## fluorite-type CoSi2 (Fm-3m), -1% biaxial strain in the (001) plane
rSCAN results
calculated VBM–CBM gap: 0.00 eV

## PbZrO3 (No. 38), (001) biaxial strain, ε = -1.6%
HSE06@PBE results
calculated VBM–CBM gap: 3.66 eV

## CaPbSn2O6 (No. 25)
PBE+D3(BJ) results
calculated VBM–CBM gap: 1.06 eV

## trirutile CoTa2O6, ferromagnetic
revTPSS results
calculated VBM–CBM gap: 1.22 eV
experiment: CoTa2O6 (trirutile, P42/mnm): band gap = 3.22 eV (powder, UV-Vis diffuse reflectance)